Computed values

At the r2SCAN+U+rVV10 level, CsNaFe2I8 (P-3) shows a shear modulus μ of 6.2 GPa, a Young's modulus E of 16.0 GPa, a Poisson's ratio of 0.28, a mass density of 4.36 g/cm3, a bulk modulus −V(∂P/∂V) of 12.1 GPa and a universal anisotropy index A^U of 0.05. According to r2SCAN+rVV10, hexagonal NbS₂ (#187) has a heat of formation of -1.20 eV/atom. In experiments on NbS2 (phase not stated), the formation enthalpy is -356 kJ/mol (298.15 K). At the r2SCAN meta-GGA level, tetragonal BaSrRu₂Ge₂ (#99) shows a volume of 25.1 Å³/atom. According to r2SCAN meta-GGA, monoclinic Bi₂CuRuO₆ (#14) (remark: elastically unstable) has a 11 component of the elastic stiffness tensor in Voigt notation of 210 GPa, a 12 component of the elastic stiffness tensor in Voigt notation of 75.2 GPa, a 13 component of the elastic stiffness tensor in Voigt notation of 83.6 GPa, a 22 component of the elastic stiffness tensor in Voigt notation of 135 GPa, a 23 component of the elastic stiffness tensor in Voigt notation of 105 GPa and a 33 component of the elastic stiffness tensor in Voigt notation of 234 GPa. According to r2SCAN+rVV10, orthorhombic RbLaBeSe₃ (#63) has an average QTAIM atomic volume of Rb of 28.8 Å^3, an average QTAIM atomic volume of La of 21.7 Å^3, an average QTAIM atomic volume of Be of 2.9 Å^3 and an average QTAIM atomic volume of Se of 41.3 Å^3. At the r2SCAN meta-GGA level, hexagonal ScRh₆GeP₃ (#174) shows an Im ε_inter at ħω = 0.5 eV of 56, an Im ε_inter at ħω = 0.75 eV of 33, an Im ε_inter at ħω = 1 eV of 26, an Im ε_inter at ħω = 1.25 eV of 27, an Im ε_inter at ħω = 1.5 eV of 24 and an Im ε_inter at ħω = 2 eV of 22. According to r2SCAN meta-GGA, monoclinic AgMoO₂(PO₄) (#14) has a volume of 12.7 Å³/atom. In the lab, it shows a volume of 12.73 Å³/atom (diffraction). At the r2SCAN meta-GGA level, cubic Ag₁₂Sb₄S₁₃ (#217) shows a heat of formation of -0.17 eV/atom.